Task: estimate the r2SCAN result for Ni4CuZn3 in R-3m.
Answer: V/N 11.4 Å3/atom

Q: What does r2SCAN give for Ce6PSe3S2 in C2/m?
A: The V/N is 26.3 Å3/atom.

Task: estimate the r2SCAN result for V6WFe5 in Immm.
Answer: V/N 13.0 Å3/atom

Q: What does r2SCAN give for Sc3MgGa2 in P4/mmm?
A: The V/N is 20.0 Å3/atom.

Q: What does r2SCAN give for Ca4Ga3 in R-3m?
A: The V/N is 27.7 Å3/atom.

Task: estimate the r2SCAN result for KPr(SeO4)2 in P2_1/c.
Answer: V/N 15.0 Å3/atom
Experimentally, it has a volume of 15.09 Å³/atom (diffraction).

Task: estimate the r2SCAN+rVV10 result for TlSe-type In0.5Ga0.5Se.
Answer: V/N 25.1 Å3/atom

Q: What does r2SCAN give for Y3BiO6 in Cmc21?
A: The V/N is 14.4 Å3/atom.

Q: What does r2SCAN give for MnCoZn2 in I4/mmm?
A: The V/N is 12.8 Å3/atom.

Q: What does r2SCAN+rVV10 give for Ca2PaScBi4 in P2/m?
A: The V/N is 31.4 Å3/atom.

Q: What does r2SCAN+rVV10 give for Sr3InN in Pm-3m?
A: The V/N is 29.1 Å3/atom.

Task: estimate the r2SCAN+U result for Fr2KCeF6 in Fm-3m.
Answer: V/N 22.9 Å3/atom

Q: What does r2SCAN give for PrNi3In6 in Pmmn?
A: The V/N is 19.9 Å3/atom.

Task: estimate the r2SCAN result for SrAcB12 in Fm-3m.
Answer: V/N 10.5 Å3/atom

Task: estimate the r2SCAN+rVV10 result for TlSnSbBr6 in P4_2nm.
Answer: V/N 36.8 Å3/atom

Task: estimate the r2SCAN+rVV10 result for AgC12N2H8Cl in C2.
Answer: V/N 10.4 Å3/atom
In the lab, it shows a volume of 11.08 Å³/atom (296 K, diffraction).